First-principles data

formula, symmetry, system, observed, method, remark, result
MoW2S3Se3, Cm, -, -, MACE-MPA-0+D3(BJ) (machine-learned potential), -, K0 66 GPa
MoSTe, -, "Sb(Te) in a sheet, 8.33% Sb", -, PBE, -, computed largest eigenvalue gap in the neighborhood of the Fermi level 0.851 eV; computed ε(lowest unoccupied) − ε(highest occupied) 0.000 eV
TiZrSi2, Pmc2_1, "(010) face, 5.1 Å film", -, PBEsol, -, ⟨dNN⟩ 2.506 Å; geometric slab thickness excluding atomic radii 4.201 Å; smallest interatomic separation 2.388 Å
WMoTa2S8, -, nanosheet, -, PET-OMAD-S (machine-learned potential), -, formation energy -1.04 eV per atom
AlGaS3, C2/m, "(001) face, 20.6 Å film", -, PBE, -, CBM depth below vacuum 5.16 eV
Lu2MgS4, Fd-3m, -, -, SevenNet-l3i5 (machine-learned potential), -, formation energy -1.90 eV per atom
SnMn3, -, "(0001) surface slab, about 8 Å thick, with Fe for the outermost Mn", -, PBE, -, magnetization M 1.36 μB per atom
Cu2CoS4, Imma, -, -, TPSS, -, density of states N(E) averaged over approximately EF ± 0.4 eV 0.656 states/eV per atom
ZrHfCN, P3m1, -, -, optB88-vdW, -, density of states N(E) averaged over approximately EF ± 0.4 eV 0.313 states/eV per atom
LiCs2SbI4Br2, Pm, -, -, PBE, -, formation energy -1.19 eV per atom
layered hexagonal scandium nitride, -, -, ScN (Fm-3m): volume = 11.46 Å³/atom (diffraction), PBE, -, V/N 13.6 Å3/atom
alpha-nickel(II) sulfide, -, "(11-20) face, 3.4 Å film", -, PBE, -, surface energy γ 0.22 J m⁻²
MnS (manganese sulfide), I-4m2, "neutral C(i), under +2% of biaxial strain in the (001) plane, 32-atom cell", -, PBE, -, computed largest eigenvalue gap in the neighborhood of the Fermi level 0.203 eV; computed ε(lowest unoccupied) − ε(highest occupied) 0.000 eV
NaTaO3 (sodium tantalate), R-3, -, -, MACE-MPA-0+D3(BJ) (machine-learned potential), -, C44 31.25 GPa; νH 0.275; vL (polycrystal) 4.720 km/s; shear sound speed (polycrystalline) 2.632 km/s; Debye temperature ΘD from the average sound velocity 371.4 K
Ta, Im-3m, -, volume = 18.06 Å³/atom (diffraction), PET-MAD-S 1.6 (machine-learned potential), -, V/N 18.1 Å3/atom
MgZnO2, P-4m2, -, -, PET-MAD-S 1.6 (machine-learned potential), -, K0 134 GPa
rutile GeO2, P42/mnm, "(100) surface, 13.3 Å film", -, PBEsol, -, IP 8.35 eV
BAs, -, "(110) film, about 14 Å thick", -, HSE06+D3(BJ), -, CBM depth below vacuum 4.48 eV
B2 cesium bromide, -, "Te(Br), 1 in 16", -, PBE+D3(BJ), doubtful: it includes the strain energy of another functional's geometry, substitutional energy 3.47 eV
Zn2SSe, R3m, "neutral Vac(Zn) (next to 3 S and 1 Se), 28-atom cell", -, LDA, doubtful, net μ_spin per cell 0.000 μB
Sn2HfS6, C2/m, "nanosheet, 1 layer", -, LDA, -, reciprocal of the direction-averaged inverse hole effective mass 0.347 mₑ
CaKCO3F, P-6m2, "(11-20) face, 5.1 Å film", -, PBEsol, -, computed lowest direct band-gap energy E_dir 4.070 eV
TiVO4, I-4m2, "(100) surface, 3.8 Å film", -, PBE, -, density of states N(E) averaged over approximately EF ± 0.2 eV 0.567 states/eV per atom; spin polarisation near the Fermi level 81.85 %; highest spin moment of any atom 0.743 μB
V3NbO10, Pm, -, -, HSEsol, -, computed Eg 2.40 eV